{"formula": "Cs2SrF4 (cesium strontium fluoride)", "sg": "Cmce", "xc": "r2SCAN+rVV10", "bulk modulus K [GPa]": 36}
{"formula": "CdMnHf2O7 (cadmium manganese hafnium oxide)", "sg": "Cmcm", "xc": "r²SCAN", "density [g/cc]": 8.66, "ΔE vs. competing phases [meV per atom]": 18, "atomization energy per atom [eV atom⁻¹]": 6.22}
{"formula": "SrIrAl intermetallic", "sg": "P4/nmm", "xc": "r2SCAN+rVV10", "magnetic moment [μB per atom]": 0.0}
{"formula": "Ta2O5 (tantalum oxide)", "sg": "I41/amd", "xc": "r²SCAN", "density [g/cc]": 7.60, "ΔE vs. competing phases [meV per atom]": -108, "atomization energy per atom [eV atom⁻¹]": 7.39, "expt.": "Ta2O5 (phase not stated): density = 8.02 g/cm³, cohesive energy = 7.16 eV per atom (atomization enthalpy at 298 K, from measured heats, thermochemical cycle)"}
{"formula": "Sr2LaAlO5 (strontium lanthanum aluminum oxide)", "sg": "Ima2", "case": "site: Sr2", "xc": "an estimate of Ce³⁺'s light (PBEsol ΔSCF and a learned potential's force constants)", "estimated Stokes shift of the Ce³⁺ emission [eV]": 0.36, "predicted full width at half maximum of each of the two Ce³⁺ emission sub-bands at 300 K [meV]": 246}
{"formula": "ScZrAgGa", "sg": "F-43m", "xc": "r²SCAN", "magnetic moment [μB per atom]": 0.3}
{"formula": "CuMgHgInS4", "sg": "I-4", "case": "interstitial hydrogen atom (H_i)", "xc": "the study of a defect (r2SCAN, against HSE06's band edges)", "defect formation enthalpy at mid-gap E_F under the growth conditions most favourable to the defect [eV]": 1.11}
{"formula": "BaPd3Si (barium palladium silicide)", "sg": "Imma", "xc": "r²SCAN", "density [g/cc]": 7.68, "ΔE vs. competing phases [meV per atom]": 13, "atomization energy per atom [eV atom⁻¹]": 4.51, "Fermi-level density of states [per eV per atom]": 0.42}